Simulation summary

We ran PET-MAD-S 1.6 (machine-learned potential) on Ag₃SnF₇ (space group Cm) (at 2 GPa) and found that its cell volume per atom is 13.6 A^3/atom. When InGa₄As₂P₃ (space group R3m) is calculated with LDA, the cell volume per atom is 21.7 A^3/atom. We ran HSE06 on PbGe5 (space group Imm2) and found that its cell volume per atom is 25.6 A^3/atom. When calcium disulfide (space group Cmcm) is calculated with WC, the cell volume per atom is 23.4 A^3/atom. We ran PET-OMat-S (machine-learned potential) on InAl₄P₅ (space group Imm2) and found that its cell volume per atom is 21.8 A^3/atom. We ran SevenNet-l3i5 (machine-learned potential) on In₅NP₃As (space group Imm2) and found that its cell volume per atom is 24.4 A^3/atom. We ran BEEF-vdW on Cd₄Te₃Se (space group Amm2) and found that its cell volume per atom is 37.4 A^3/atom. When SrPtSn₃ (space group Fmm2) is calculated with PBEsol, the cell volume per atom is 25.7 A^3/atom. We ran PBEsol on MgZnSn₂As₄ (space group I4̄) (+1% biaxial strain in the (100) plane) and found that its cell volume per atom is 26.5 A^3/atom. When ScCd₃AlO₆ (space group R3m) (at 16 GPa) is calculated with HSE06, the cell volume per atom is 12.1 A^3/atom. We ran SOGGA on Al₅As₃O₃ (space group Pmm2) and found that its cell volume per atom is 19.1 A^3/atom. When c-hafnia is calculated with PBEsol, the cell volume per atom is 10.5 A^3/atom. Experimentally, it has a volume of 11.15 Å³/atom (diffraction). We ran SOGGA on TiMoGe₂Si₂ (space group Amm2) (-2% uniaxial strain along [001]) and found that its cell volume per atom is 14.1 A^3/atom. We ran PBEsol on In₂Ga₄SbP₅ (space group Cm) and found that its cell volume per atom is 23.0 A^3/atom. We ran AM05 on Zr₂TiAu (space group P4/mmm) and found that its cell volume per atom is 19.3 A^3/atom. When HP1-SiS2 (space group P21/c) is calculated with LDA, the cell volume per atom is 21.5 A^3/atom. In experiments on SiS2 (I-42d), the volume is 21.34 Å³/atom (diffraction).